With PET-OMAD-S (machine-learned potential), we obtain for Mg3SbAs (space group C2/m) a bulk modulus of 48 GPa.
With DFT-LDA, we obtain for α-Sn (space group Fd-3m) (biaxially strained by +1.6% in the (110) plane) a volume per atom of 34.3 A^3/atom. Experimentally, unstrained Sn (Fd-3m) has a volume of 34.19 Å³/atom (diffraction).
Calculations on TiMo (space group Pm-3m) with GGA-PBEsol yield an electronic DOS in a window of about ±0.2 eV centered on the Fermi energy of 1.676 states/eV per atom, an average electron speed at the Fermi level of 4.298 10⁵ m/s, a Drude ħω_p (rms average over x, y and z) of 8.641 eV and a (ρλ)_avg over directions of 3.654 10⁻¹⁶ Ω m².
With PBE0@PBE, we obtain for CaF2 (space group Fm-3m) (external pressure of 20 GPa) a theoretical energy band gap of 11.37 eV. As measured, CaF2 (Fm-3m) at ambient pressure has a band gap of 11.8 eV.
Calculations on fluorite-type TiH2 with GGA-PBE yield a volume per atom of 7.2 A^3/atom. When it is measured, the volume is 7.42 Å³/atom (diffraction).
Calculations on GaN with AM05 yield a theoretical smallest direct gap of 2.011 eV. Measurements on it find a band gap of 3.39 eV (wurtzite, 298 K).
With GGA-PBEsol, we obtain for SrAlSi (space group P-6m2) a phonon-limited in-plane resistivity ρab at 300 K of 38.95 μΩ cm, a phonon-induced electrical resistivity in the c direction at 300 K of 105.0 μΩ cm, an electron-phonon coupling strength λ of 0.790 and an electronic mean free path at T = 300 K of 4.070 nm.
Calculations on NiCuAl (space group P3m1) with RPBE yield a product of resistivity and electron mean free path in the ab plane of 8.946 10⁻¹⁶ Ω m² and a bulk resistivity × MFP, c direction of 8.043 10⁻¹⁶ Ω m².
Calculations on layered LiCoO2 with GGA-PBEsol yield an isotropic average of the lattice thermal conductivity tensor at 300 K of 28.47 W/m-K, a phonon thermal conductivity perpendicular to the c-axis at 300 K of 39.23 W/m-K, a κL,c(300 K) of 6.928 W/m-K and an average lattice thermal conductivity of the isotopically pure crystal at 300 K of 28.95 W/m-K. Experiment gives it a thermal conductivity of 4 W/(m K) (polycrystal, 280 K, steady-state).
Calculations on TiNbC (space group P3m1) with GGA-PBEsol yield a lowest optical phonon frequency at Γ (imaginary shown as negative) of 189.7 1/cm.
With HSE06 hybrid DFT, we obtain for antifluorite Be2C (under uniaxial strain of +0.8% in the [111] direction) a theoretical smallest direct gap of 4.998 eV.
With GW (G0W0 from PBE), we obtain for NbFeSb (space group F-43m) a theoretical smallest direct gap of 0.854 eV.
With r2SCAN meta-GGA, we obtain for B2 PdCu (under uniaxial strain of +2% in the [110] direction) (remark: doubtful) an electronic DOS in a window of about ±0.2 eV centered on the Fermi energy of 0.583 states/eV per atom.
Calculations on Hf2VCN2 (space group P3m1) with r2SCAN meta-GGA yield an electronic DOS in a window of about ±0.2 eV centered on the Fermi energy of 0.371 states/eV per atom, a G_Hill of 173.9 GPa, a VRH-averaged elastic modulus E of 424.6 GPa, an elastic tensor component C11 of 476.0 GPa, an elastic tensor component C12 of 123.9 GPa and an elastic tensor component C13 of 156.8 GPa.
Calculations on TiW3 (space group Cmmm) with GGA-PBEsol yield an electrical resistivity at 300 K of 9.2 μΩ cm.
Calculations on anti-CdI2-type Ag2O with GGA-PBE yield a volume per atom of 14.7 A^3/atom. In the lab, Ag2O (Pn-3m) shows a volume of 17.50 Å³/atom (diffraction).
With r2SCAN meta-GGA, we obtain for Li (space group Im-3m) (-4.5% biaxial strain in (001), no Poisson relaxation) an electronic DOS in a window of about ±0.2 eV centered on the Fermi energy of 0.431 states/eV per atom, an average electron speed at the Fermi level of 9.199 10⁵ m/s, a Drude ħω_p (rms average over x, y and z) of 7.173 eV, an intraband plasma energy for polarisation parallel to the basal plane of 7.191 eV, an intraband plasma energy for polarisation parallel to the c axis of 7.135 eV and a (ρλ)_avg over directions of 9.086 10⁻¹⁶ Ω m². Experiment gives unstrained Li (Im-3m) a plasma energy of 6.4 eV (Drude fit to optical data) and a plasma energy of 6.4 eV (by fitting optical data).
Calculations on BN (space group P-6m2) (starting model isostructural with WC) with rVV10 yield a theoretical energy band gap of 0.00 eV. In the lab, BN (hexagonal, P63/mmc) shows a band gap of 5.8 eV (298 K).
Calculations on BeZnS2 (space group P3m1) (-1% uniaxial strain along [0001]) with PBEsol on HSE06 bands+SOC yield a direction-averaged μe at 300 K of 78.99 cm2/V·s, a μe along the stress axis at 300 K of 67.82 cm2/V·s, a mean transverse electron mobility (⊥ to the loading axis, 300 K) of 84.57 cm2/V·s, a μp at 300 K (isotropic average) of 52.41 cm2/V·s, a hole mobility parallel to the applied stress at 300 K of 38.38 cm2/V·s and a 300 K mobility of holes averaged over directions perpendicular to the stress of 59.43 cm2/V·s.
Calculations on Ge2Si (space group I41/amd) with PET-OMAD-S (machine-learned potential) yield a ΔHf of 0.01 eV atom⁻¹.
With GGA-PBEsol, we obtain for SrCaZnN2 (space group Cmcm) (remark: doubtful) a static relative permittivity of 19.9.
Calculations on hexagonal diamond Si (space group P63/mmc) (external pressure of 4 GPa) with HSE06 hybrid DFT yield a theoretical smallest direct gap of 1.838 eV. Measurements on Si (Fd-3m) at ambient pressure find a smallest direct gap of 3.48 eV.
With GGA-PBEsol, we obtain for α-Hf (external pressure of 6 GPa) an elastic tensor component C13 of 89.91 GPa, an elastic tensor component C33 of 237.3 GPa, an elastic tensor component C44 of 50.19 GPa, a VRH Poisson's ratio of 0.311, a polycrystalline longitudinal sound velocity of 3.837 km s⁻¹ and an isotropic aggregate VS of 2.011 km s⁻¹. As measured, Hf (P63/mmc) at ambient pressure has a C33 of 196.9 GPa (single crystal, 298 K), a C44 of 55.7 GPa, a Poisson's ratio of 0.26 (293 K) and a longitudinal speed of sound of 3671 m/s. As measured, Hf (hcp, P63/mmc) at ambient pressure has a transverse speed of sound of 2 km/s. As measured, Hf (hexagonal, P63/mmc) at ambient pressure has a C13 of 66 GPa (single crystal, 298 K).
Calculations on TaVN2 (space group P-6m2) with GGA-PBEsol yield an elastic tensor component C13 of 196.3 GPa, an elastic tensor component C33 of 683.1 GPa, an elastic tensor component C44 of 193.6 GPa, a Drude ħω_p (rms average over x, y and z) of 3.014 eV, an intraband plasma energy for polarisation parallel to the basal plane of 2.842 eV and an intraband plasma energy for polarisation parallel to the c axis of 3.332 eV.
Calculations on Cu4Br3Cl (space group P-43m) with GGA-PBEsol yield an electron effective mass of 0.14 m_0.
With r2SCAN meta-GGA, we obtain for NiAs-type NiSe an elastic tensor component C13 of 90.76 GPa, an elastic tensor component C33 of 174.8 GPa, an elastic tensor component C44 of 19.74 GPa, a Drude ħω_p (rms average over x, y and z) of 4.993 eV, an intraband plasma energy for polarisation parallel to the basal plane of 4.383 eV and an intraband plasma energy for polarisation parallel to the c axis of 6.032 eV.
Calculations on Na2PbO2 (space group I4/mmm) with GGA-PBEsol yield a mass per unit volume of 5.934 g/cm^3, a nearest-neighbor distance averaged over all atoms of 2.247 angstrom, a unit-cell edge length a of 3.357 angstrom, a c lattice constant of 14.16 angstrom and a mean distance between the lead site and the 2 closest atoms of 2.149 angstrom.
Calculations on NaNbS2 (space group P63/mmc) with DFT-LDA yield a volume per atom of 17.0 A^3/atom. Experiment gives it a volume of 17.81 Å³/atom (diffraction).
With PW91, we obtain for HfTaC2 (space group P4/mmm) ((1,1) superlattice) a bulk resistivity × MFP, c direction of 9.055 10⁻¹⁶ Ω m².
With GGA-PBEsol, we obtain for Sc2AlC2 (space group I4/mmm) an elastic tensor component C33 of 332.7 GPa, an elastic tensor component C44 of 82.56 GPa, a Drude ħω_p (rms average over x, y and z) of 4.623 eV, an intraband plasma energy for polarisation parallel to the basal plane of 4.730 eV, an intraband plasma energy for polarisation parallel to the c axis of 4.402 eV and a (ρλ)_avg over directions of 11.23 10⁻¹⁶ Ω m².
With PET-OMAD-S (machine-learned potential), we obtain for TiTaWAl5 (space group P4/mmm) (remark: without LO-TO splitting) a highest optical phonon frequency at Γ of 333 1/cm.
Calculations on MgGeN2 (space group P3m1) (-0.75% biaxial strain in the (0001) plane) with GGA-PBEsol yield an isotropic aggregate VS of 4.053 km s⁻¹ and an elastic Debye temperature θD of 590.2 K.